First-principles data

* H6 Ti2 V1 [I4/mmm, No. 139]: DFT (r2SCAN) volume 6.9 Å³/atom
* ordered Mg0.5Hg0.5SnF3 [C2/c, No. 15]: DFT (r2SCAN) volume 19.7 Å³/atom
* B1 Si1 U1 [P63/mmc, No. 194]: DFT (r2SCAN) volume 15.3 Å³/atom
* Ba1 N6 W3 [P63/m, No. 176]: DFT (r2SCAN) volume 15.5 Å³/atom
* Ag3 Cs1 Te2 [P-3m1, No. 164]: HSEsol volume 38.1 Å³/atom
* Be2 Br2 C1 O3 [P321, No. 150]: r2SCAN+rVV10 volume 17.2 Å³/atom
* AlAsO3 [P21/c]: r2SCAN+rVV10 volume 13.6 Å³/atom
* Co3 O10 V2 [R-3m, No. 166]: DFT (r2SCAN) volume 12.9 Å³/atom
* As1 O4 Sb1 [P21/m, No. 11]: r2SCAN+D4 volume 14.8 Å³/atom [lab value: volume 14.65 Å³/atom (diffraction)]
* LiYSiO4 [P21/c]: DFT (r2SCAN) volume 11.1 Å³/atom
* Al1 Ge1 Mg1 [P4/nmm, No. 129]: DFT (r2SCAN) volume 18.6 Å³/atom
* Co1 N1 S1 [Pca21, No. 29]: DFT (r2SCAN) volume 10.0 Å³/atom